According to r²SCAN+rVV10, Sc8VN6 [R-3, #148] has a density of 4.01 g/cm³, an energy above competing phases of 122 meV/atom, a cohesive energy of 6.19 eV/atom and a states at Fermi level of 0.20 per eV per atom. According to r²SCAN, ScTiGe [I4/mmm, #139] has a shear modulus of 61 GPa and a Young's modulus of 153 GPa. At the PBEsol level, ZnAu2O4 [I41/amd] shows a net moment of 0.00 μB per atom. At the r²SCAN level, SrGeO3 [P-1] shows a bulk modulus of 67 GPa. In experiments on SrGeO3 (Pm-3m), the bulk modulus is 194 GPa (powder X-ray diffraction in a diamond anvil cell).